Simulation summary

CaZnAl in F-43m by HSE12 → volume 24.4 Å³ per atom
KNbF6 in Fm-3m by vdW-DF → calculated band gap 5.35 eV
Sn4CGe3 in P-4m2 by MS2 (remark: doubtful: it includes the strain energy of another functional's geometry) → formation energy 0.38 eV per atom
orthorhombic BaSc2Zn2 in Cmmm, no. 65 by r2SCAN+SOC → density of states within about 0.2 eV of the Fermi level 1.173 states/eV per atom
elpasolite Cs2AgBiBr6, pressurized to 2 GPa by BLYP → volume 37.2 Å³ per atom
monoclinic K2HOCl in P2_1/m, no. 11, uniaxial strain ε = +1% along [001] by DFT-r2SCAN → longest distance from Cl to its first shell of neighbours 3.644 Å, mean transverse strain -0.260 %
tetragonal HgZn4Te5 in I-4m2, no. 119, pressurized to 4 GPa by DFT-HSE06 (remark: without LO-TO splitting) → highest zone-center phonon 212 cm⁻¹
rhombohedral Cd3InAlS6 in R3m, no. 160 by PET-OMat-S+D3(BJ) (machine-learned potential) → volume 23.1 Å³ per atom
trigonal ScSnIO6 in P312, no. 149, under biaxial strain of +2.4% in the (0001) plane by DFT-PBEsol (remark: without LO-TO splitting) → highest zone-center phonon 594 cm⁻¹
rhombohedral RbN3 in R-3m, no. 166 by DFT-PBEsol → lowest optical phonon at the zone centre (negative if imaginary) 114.4 cm⁻¹, mean electronic relative permittivity 2.234, long-wavelength refractive index (mean over directions) 1.495, birefringence (extraordinary less ordinary index) 0.367
TiGe3C4 in P3m1 by PET-MAD-S 1.6 (machine-learned potential) → volume 12.3 Å³ per atom
powellite (CaMoO4), ε = +3% along [110], all other strain components zero by DFT-HSE06 → calculated band gap 5.05 eV; vs measured: unstrained CaMoO4 (I41/a): band gap 3.87 eV (powder, optical band gap)
4H-Ge, under biaxial strain of +1.2% in the (11-20) plane by PET-MAD-S 1.6 (machine-learned potential) → volume 23.4 Å³ per atom; vs measured: unstrained Ge (Fd-3m): volume 22.64 Å³/atom (298 K, diffraction)
tetragonal In2AlP2As in I-4m2, no. 119, under biaxial strain of +1.6% in the (001) plane by GFN1-xTB (tight binding) → volume 25.0 Å³ per atom
tetragonal NbZr2Zn3 in P4/mmm, no. 123 by r2SCAN+rVV10 → volume 17.4 Å³ per atom
orthorhombic MgZn4SeTe4 in Imm2, no. 44 by DFT-r2SCAN → hole mass (harmonic mean over directions) 0.383 m_e
cubic CaGeF6 in Fm-3m, no. 225 by SevenNet-l3i5+D3(BJ) (machine-learned potential) (remark: without LO-TO splitting) → highest zone-center phonon 645 cm⁻¹
orthorhombic Ba2CuO3 in Immm, no. 71, uniaxial strain ε = +0.5% along [001] by r2SCAN+rVV10 → calculated band gap 0.00 eV
HfNb2VC4 in I4/mmm by DFT-PBEsol → volume 10.8 Å³ per atom
hexagonal YNi2Al3 in P6/mmm, no. 191, keeping the YPd2Al3 lattice by BLYP → density of states within about 0.2 eV of the Fermi level 0.586 states/eV per atom, largest spin moment on one atom 0.000 μB
rhombohedral V2In2N in R-3m, no. 166 by PBEsol+DMFT → largest lasting moment of a d shell in the paramagnet 0.221 μB, largest instantaneous moment of a d shell 1.824 μB, mass enhancement of the quasiparticles 1.273
cubic TiGa3N4 in Pm-3m, no. 221 by PET-OMAD-S (machine-learned potential) → volume 9.5 Å³ per atom
monoclinic ZrV5 in P2/m, no. 10 by BEEF-vdW → volume 15.0 Å³ per atom
orthorhombic MnFe2Si3 in Cmmm, no. 65 by DFT-PBEsol → formation energy -0.39 eV per atom